{"formula": "Hg4ZnTe5", "sg": "I-4m2", "xc": "Stillinger-Weber (force field)", "stiffness matrix element C44 [GPa]": 17.51, "VRH Poisson's ratio": 0.346, "polycrystalline longitudinal sound velocity [km/s]": 2.899, "vt (polycrystal) [km/s]": 1.407, "Debye temperature derived from elastic moduli [K]": 147.4}
{"formula": "InGaBi2", "sg": "P3m1", "xc": "PET-OMAD-S (machine-learned potential)", "stiffness matrix element C44 [GPa]": 12.75}
{"formula": "Fe5Rh4Co", "sg": "P4/m", "xc": "MACE-MPA-0 (machine-learned potential)", "stiffness matrix element C44 [GPa]": 115.1, "VRH Poisson's ratio": 0.343}
{"formula": "anatase titanium dioxide", "sg": "I41/amd", "xc": "MACE-MPA-0 (machine-learned potential)", "stiffness matrix element C44 [GPa]": 53.41, "VRH Poisson's ratio": 0.357, "polycrystalline longitudinal sound velocity [km/s]": 8.175, "vt (polycrystal) [km/s]": 3.857, "Debye temperature derived from elastic moduli [K]": 567.5, "measured": "TiO2 (P42/mnm): Poisson's ratio = 0.276 (Hill average of measured elastic constants); TiO2 (rutile, P42/mnm): longitudinal speed of sound = 9.27 km/s (polycrystal), transverse speed of sound = 5.04 km/s (isotropic polycrystalline average), Debye temperature = 740 K (298 K, calorimetric, heat capacity)"}
{"formula": "Pb4Sn4S4TeSe3", "sg": "R3m", "xc": "PET-OMat-S (machine-learned potential)", "stiffness matrix element C44 [GPa]": 19.45, "maximum zone-centre phonon frequency ω_max of the modelled cell [cm^-1]": 178.6, "PbSnSSe–PbSnSTe mixing energy (R3m endmembers as reference) [meV per atom]": 5.657, "VRH Poisson's ratio": 0.281, "polycrystalline longitudinal sound velocity [km/s]": 2.881, "vt (polycrystal) [km/s]": 1.590}
{"formula": "PdNiAu2", "sg": "P4/mmm", "xc": "EAM (force field)", "stiffness matrix element C44 [GPa]": 62.46, "VRH Poisson's ratio": 0.388}
{"formula": "ZnHg3S2Te2", "sg": "P3m1", "xc": "Stillinger-Weber (force field)", "stiffness matrix element C44 [GPa]": 18.50, "maximum zone-centre phonon frequency ω_max of the modelled cell [cm^-1]": 396.2}
{"formula": "NbSiC2", "sg": "P3m1", "xc": "PET-OMat-S (machine-learned potential)", "stiffness matrix element C44 [GPa]": 21.02, "VRH Poisson's ratio": 0.358, "polycrystalline longitudinal sound velocity [km/s]": 7.389, "vt (polycrystal) [km/s]": 3.477, "Debye temperature derived from elastic moduli [K]": 502.7}